{"formula": "AgZnInTe3", "sg": "Cc", "case": "temperature: 300", "xc": "r2SCAN+rVV10", "lattice thermal conductivity along the c axis at 300 K (BTE, r2SCAN) [W/(m·K)]": 2.06}
{"formula": "Sb2Te2S", "sg": "R-3m", "xc": "r2SCAN+rVV10", "lattice thermal conductivity along the c axis at 300 K (BTE, r2SCAN) [W/(m·K)]": 0.55, "phonon mean-free-path at a normalised accumulated thermal conductivity of 0.5 at 300 K (Peierls–Boltzmann equation, r²SCAN) [nm]": 16.0, "r2SCAN-BTE orientationally averaged lattice thermal conductivity at 300 K in the isotopically pure limit [W/(m·K)]": 1.58, "τ_4ph⁻¹/τ_tot⁻¹ for heat-carrying modes (r2SCAN-BTE, T = 300 K) [%]": 13.6}
{"formula": "Cu2CdSiSe4", "sg": "I-42m", "case": "temperature: 300", "xc": "r²SCAN", "lattice thermal conductivity along the c axis at 300 K (BTE, r2SCAN) [W/(m·K)]": 3.07}
{"formula": "CaMg3(CO3)4", "sg": "R-3", "case": "temperature: 300", "xc": "r²SCAN", "lattice thermal conductivity along the c axis at 300 K (BTE, r2SCAN) [W/(m·K)]": 6.15}
{"formula": "CdZn2Se3", "sg": "Imm2", "case": "temperature: 300", "xc": "r2SCAN+rVV10", "lattice thermal conductivity along the c axis at 300 K (BTE, r2SCAN) [W/(m·K)]": 6.90}
{"formula": "CuGaSeS", "sg": "Cc", "case": "temperature: 300", "xc": "r²SCAN", "lattice thermal conductivity along the c axis at 300 K (BTE, r2SCAN) [W/(m·K)]": 8.56}
{"formula": "zinc blende CdSe", "sg": "F-43m", "case": "temperature: 300, grain: 20", "xc": "r²SCAN", "lattice thermal conductivity along the c axis at 300 K (BTE, r2SCAN) [W/(m·K)]": 8.21, "experiment": "CdSe (hexagonal, point group 6mm, P63mc): thermal conductivity = 6.9 W/(m K) (single crystal, along c, 293 K)"}
{"formula": "Ag2ZnSiTe4", "sg": "I-4", "case": "temperature: 300", "xc": "r2SCAN+rVV10", "lattice thermal conductivity along the c axis at 300 K (BTE, r2SCAN) [W/(m·K)]": 0.99}
{"formula": "AlTa2O6", "sg": "P21/c", "case": "temperature: 300", "xc": "r²SCAN", "lattice thermal conductivity along the c axis at 300 K (BTE, r2SCAN) [W/(m·K)]": 8.67}
{"formula": "AgHg2AlTe4", "sg": "I-4", "case": "temperature: 300, grain: 20", "xc": "r²SCAN", "lattice thermal conductivity along the c axis at 300 K (BTE, r2SCAN) [W/(m·K)]": 0.70}
{"formula": "CuZn2AlTe4", "sg": "I-4", "case": "temperature: 300", "xc": "r2SCAN+rVV10", "lattice thermal conductivity along the c axis at 300 K (BTE, r2SCAN) [W/(m·K)]": 12.28}
{"formula": "chalcopyrite CuInS2", "case": "temperature: 300", "xc": "r²SCAN", "lattice thermal conductivity along the c axis at 300 K (BTE, r2SCAN) [W/(m·K)]": 9.58, "experiment": "thermal conductivity = 0.037 W/(cm K), or 3.7 W/(m K) (chalcopyrite)"}
{"formula": "MgCd3S4", "sg": "P-43m", "case": "temperature: 300", "xc": "r²SCAN", "lattice thermal conductivity along the c axis at 300 K (BTE, r2SCAN) [W/(m·K)]": 8.94}
{"formula": "ZnSb2O6", "sg": "P42/mnm", "case": "temperature: 300", "xc": "r²SCAN", "lattice thermal conductivity along the c axis at 300 K (BTE, r2SCAN) [W/(m·K)]": 20.14}
{"formula": "InAl2P3", "sg": "Cmc21", "case": "temperature: 300", "xc": "r²SCAN", "lattice thermal conductivity along the c axis at 300 K (BTE, r2SCAN) [W/(m·K)]": 28.72}
{"formula": "Cu2CdSnTeS3", "sg": "Cm", "case": "temperature: 300", "xc": "r²SCAN", "lattice thermal conductivity along the c axis at 300 K (BTE, r2SCAN) [W/(m·K)]": 4.23}
{"formula": "karrooite (MgTi2O5)", "sg": "Cmcm", "case": "temperature: 300", "xc": "r²SCAN", "lattice thermal conductivity along the c axis at 300 K (BTE, r2SCAN) [W/(m·K)]": 9.67}
{"formula": "Ca4ZnO5", "sg": "R-3m", "case": "temperature: 300", "xc": "r²SCAN", "lattice thermal conductivity along the c axis at 300 K (BTE, r2SCAN) [W/(m·K)]": 1.47}
{"formula": "spinel ZnGa2O4", "sg": "Fd-3m", "case": "temperature: 300", "xc": "r²SCAN", "lattice thermal conductivity along the c axis at 300 K (BTE, r2SCAN) [W/(m·K)]": 23.80, "experiment": "thermal conductivity = 22.1 W/(m K) (spinel, single crystal, 298 K)"}
{"formula": "In6S7", "sg": "P21/m", "case": "temperature: 300", "xc": "r²SCAN", "lattice thermal conductivity along the c axis at 300 K (BTE, r2SCAN) [W/(m·K)]": 0.43}
{"formula": "AgMg2InS4", "sg": "Pmn21", "case": "temperature: 300", "xc": "r²SCAN", "lattice thermal conductivity along the c axis at 300 K (BTE, r2SCAN) [W/(m·K)]": 2.39}
{"formula": "Li2MgF4", "sg": "P4122", "case": "temperature: 300", "xc": "r2SCAN+rVV10", "lattice thermal conductivity along the c axis at 300 K (BTE, r2SCAN) [W/(m·K)]": 5.66}
{"formula": "chalcopyrite AgInSe2", "case": "temperature: 300", "xc": "r²SCAN", "lattice thermal conductivity along the c axis at 300 K (BTE, r2SCAN) [W/(m·K)]": 0.84, "experiment": "thermal conductivity = 0.99 W/(m K) (polycrystal, 300 K)"}
{"formula": "Cu2MgIn2S5", "sg": "C2221", "case": "temperature: 300", "xc": "r²SCAN", "lattice thermal conductivity along the c axis at 300 K (BTE, r2SCAN) [W/(m·K)]": 6.30, "increase in κL from natural abundance to isotopically pure at 300 K in r2SCAN [%]": 0.45}
{"formula": "MgHgTe2", "sg": "I-42d", "case": "temperature: 300", "xc": "r2SCAN+rVV10", "lattice thermal conductivity along the c axis at 300 K (BTE, r2SCAN) [W/(m·K)]": 0.73}
{"formula": "MgZnS2", "sg": "Pna21", "case": "temperature: 300", "xc": "r2SCAN+rVV10", "lattice thermal conductivity along the c axis at 300 K (BTE, r2SCAN) [W/(m·K)]": 13.69}
{"formula": "ZrSnO4", "sg": "P2/c", "case": "temperature: 300", "xc": "r²SCAN", "lattice thermal conductivity along the c axis at 300 K (BTE, r2SCAN) [W/(m·K)]": 13.26}
{"formula": "Cu2BeSiTe4", "sg": "I-4", "case": "temperature: 300", "xc": "r2SCAN+rVV10", "lattice thermal conductivity along the c axis at 300 K (BTE, r2SCAN) [W/(m·K)]": 12.20}
{"formula": "ZrSnO3", "sg": "R3m", "case": "temperature: 300", "xc": "r²SCAN", "lattice thermal conductivity along the c axis at 300 K (BTE, r2SCAN) [W/(m·K)]": 5.28}
{"formula": "Cd3ZnS4", "sg": "I-42m", "case": "temperature: 300, grain: 20", "xc": "r²SCAN", "lattice thermal conductivity along the c axis at 300 K (BTE, r2SCAN) [W/(m·K)]": 8.83}
{"formula": "Cu2ZnSiSe2S2", "sg": "P1", "case": "temperature: 300", "xc": "r²SCAN", "lattice thermal conductivity along the c axis at 300 K (BTE, r2SCAN) [W/(m·K)]": 4.96}
{"formula": "CaSc2Te4", "sg": "C2/m", "case": "temperature: 300", "xc": "r2SCAN+rVV10", "lattice thermal conductivity along the c axis at 300 K (BTE, r2SCAN) [W/(m·K)]": 3.75}